Simulation summary

Crystal & Space group & Case & expt. & Method & Remark & Result \\
\hline
HfSn2S5Se & - & sheet & - & DFT (PBEsol) & - & electron affinity 5.7 eV \\
yttrium scandium indium nitride (YScInN$_3$) & I4mm, tetragonal & (110) surface, 4.7 Å slab & - & PET-MAD-S 1.6 (machine-learned potential) & - & surface energy 1.0 J/m² \\
Sn2S2TeSe & - & sheet & - & DFT-LDA & doubtful & work function 5.1 eV \\
intermetallic TiAl$_4$ & Immm, orthorhombic & (001) surface, 21.1 Å slab & - & DFT (PBE) & - & surface energy 1.3 J/m² \\
rhombohedral Ni$_3$C & - & (10-10) surface, 6.5 Å slab & - & DFT-LDA & - & work function 4.7 eV \\
wurtzite AlAs & - & - & AlAs (F-43m): volume = 22.67 Å³/atom (diffraction) & revPBE & - & volume 24 Å³ per atom \\
La2Pd2ZnSn & Pc & neutral La-on-Zn antisite, 24-atom cell, from the pure elements & - & DFT (PBEsol) & - & formation energy 0.6 eV \\
Ga$_4$Te$_2$SeS & Cm, monoclinic & two-dimensional (2D) nanosheet, number of layers: 1 & - & DFT-LDA & - & electron affinity 4.2 eV \\
Ge$_9$Si$_7$ & Pm, monoclinic & neutral missing Ge atom ($\mathrm{v_{Ge}}$) (site 5 of 9), 32-atom supercell, Ge-rich conditions & - & MACE-MPA-0 (machine-learned potential) & - & formation energy 1.9 eV \\
In3Al3AsPSb4 & Cm & - & - & PET-OMat-S (machine-learned potential) & - & formation energy -0.1 eV per atom \\
magnesium cadmium zinc oxide (MgCdZn$_2$O$_4$) & Amm2, orthorhombic & - & - & DFT (PBEsol) & - & density 5.110 g/cm³; mean distance to the nearest neighbour 1.989 Å; lattice constant a 3.319 Å; lattice constant b 7.854 Å; lattice constant c 8.265 Å; mean distance from Mg to its 4 nearest neighbours 1.999 Å \\
strontium yttrium cobalt oxide (SrYCoO$_4$) & I4mm, tetragonal & Ca atom occupying a Sr lattice site ($\mathrm{Ca_{Sr}}$), 1 out of 5 & - & DFT (PBE) & - & density of states within about 0.4 eV of the Fermi level 0.280 states/eV per atom \\